DFT results

With PBE+D3(BJ), we obtain for Sb$_{2}$Te$_{3}$ in No. 166 a volume per atom of 31.5 Å³ per atom. In the lab, it shows a volume of 31.97 Å³/atom (302 K, diffraction). Calculations on Ti2MoWFe8 in P3m1 with PET-OMat-S (machine-learned potential) yield a volume per atom of 12.3 Å³ per atom.